DFT results

Compound & Space group & Method & Remark & Result & measured \\
\hline
Nb$_4$Rh & R$\bar{3}$m, no. 166 & DFT (PBEsol) & - & electronic DOS in a window of about ±0.2 eV centered on the Fermi energy 0.854 states/eV per atom; isotropic shear modulus μ (Hill approximation) 73.62 GPa; Young's modulus E in the Hill approximation 197.4 GPa; C11 296.6 GPa; C12 157.1 GPa; C13 162.1 GPa & - \\
MgV2S6 & C2/m & DFT (PBEsol) & doubtful & mean electronic dielectric constant ε$_∞$ 10.99; n$_∞$ (orientational average) 3.315 & - \\
SrGe2Te3 & P-3m1 & MS-B86bl & - & E$_f$ -0.56 eV atom⁻¹ & - \\
Hg$_3$BeSeTe$_3$ & Pmm2, no. 25 & PET-MAD-S 1.6+D3(BJ) (machine-learned potential) & without LO-TO splitting & ω$_{max}$(Γ) 439 cm^-1 & - \\
SiSTe & R$\bar{3}$m, no. 166 & r²SCAN+D3(BJ) & - & cell volume per atom 22.5 Å^3/atom & - \\
Ag2GaBSe4 & I-4 & r²SCAN+D3(BJ) & - & E$_f$ -0.32 eV atom⁻¹ & - \\
Ni$_3$Sb & Pm$\bar{3}$m, no. 221 & HSE06 hybrid DFT & - & cell volume per atom 12.5 Å^3/atom & Ni3Sb (Pmmn): volume = 13.02 Å³/atom (diffraction) \\
CdPb3SeTe3 & R3m & r²SCAN+rVV10 & - & cell volume per atom 31.1 Å^3/atom & - \\